Computed values

When Fe2Rh3Au2P (iron rhodium gold phosphide) (space group Pbam) is calculated with GGA-PBE, the formation energy is 0.0 eV per atom.
We ran GGA-PBEsol on Sr3AlO4F (space group I4/mcm) and found that its formation energy is -3.1 eV per atom.
When Nb2CoAl3 intermetallic (space group Cmmm) is calculated with mBEEF (remark: doubtful: it includes the strain energy of another functional's geometry), the formation energy is -0.3 eV per atom.
We ran r²SCAN on FeCo2Al intermetallic (space group P4/mmm) and found that its formation energy is -0.4 eV per atom. In the lab, FeCo2Al (alloy, Pm-3m) shows a formation enthalpy of -90 kJ/mol (298 K, high-temperature direct synthesis calorimetry).
When SrPd4O8 (strontium palladium oxide) (space group R-3m) is calculated with r²SCAN (remark: doubtful: the cells may be in different spin or electronic states, so their differences needn't come from the stated change), the formation energy is -0.9 eV per atom.
When Sc5As4Se (space group I4/m) is calculated with GGA-PBEsol, the formation energy is -1.5 eV per atom.
When MgTiCuGa intermetallic (space group Pmmm) is calculated with r²SCAN, the formation energy is -0.2 eV per atom.
We ran DFT-LDA on VPt2S2Se4 (space group P3m1) (FM) (remark: doubtful: it includes the strain energy of another functional's geometry) and found that its formation energy is -0.5 eV per atom.
We ran GGA-PBEsol on ScRhIn5 intermetallic (space group P4/mmm) and found that its formation energy is -0.4 eV per atom.
When La2CoFeSi4 (space group Amm2) is calculated with r²SCAN, the formation energy is -0.6 eV per atom.
When ZrTiV3Co intermetallic (space group R3m) is calculated with GGA-PBEsol, the formation energy is -0.2 eV per atom.
When Heusler TiRu2Al (space group Fm-3m) is calculated with r²SCAN, the formation energy is -0.8 eV per atom.
When Sn2Hg2SeTe3 (space group R-3m) is calculated with optB88-vdW (remark: doubtful: it includes the strain energy of another functional's geometry), the formation energy is -0.2 eV per atom.
When Zn2Pd6B (space group Fm-3m) is calculated with DFT-LDA (remark: doubtful: it includes the strain energy of another functional's geometry), the formation energy is -0.4 eV per atom.
We ran r²SCAN on PbGe7 (lead germanide) (space group P-4m2) and found that its formation energy is 0.1 eV per atom.
We ran MACE-MPA-0 (machine-learned potential) on PbNb6O16 (lead niobium oxide) (space group Amm2) and found that its formation energy is -2.6 eV per atom.
We ran HSE on BaFeCoP2 (barium iron cobalt phosphide) (space group F222) (remark: doubtful: it includes the strain energy of another functional's geometry) and found that its formation energy is -0.5 eV per atom.
When WC2 (space group R-3m) is calculated with DFT-LDA, the formation energy is 0.9 eV per atom.
We ran r2SCAN+rVV10 on Nb3WSeTe7 (space group R3m) and found that its formation energy is -0.4 eV per atom.
We ran r²SCAN on Ni2Pd2GeSi (space group P4/mmm) (remark: doubtful: it includes the strain energy of another functional's geometry) and found that its formation energy is -0.4 eV per atom.
When Si3TeO8 (space group C2) is calculated with r²SCAN, the formation energy is -2.5 eV per atom.
We ran SevenNet-l3i5 (machine-learned potential) on ZrSiO4 (space group R-3m) and found that its formation energy is -2.4 eV per atom. In experiments on ZrSiO4 (phase not stated), the formation enthalpy is -2033.4 kJ/mol (298 K).
When NaBa2Sr2B3N6 (space group Fmmm) is calculated with rev-vdW-DF2, the formation energy is -1.2 eV per atom.
We ran GGA-PBEsol on SrRuCoO6 (strontium ruthenium cobalt oxide) (space group P-31m) and found that its formation energy is -1.4 eV per atom.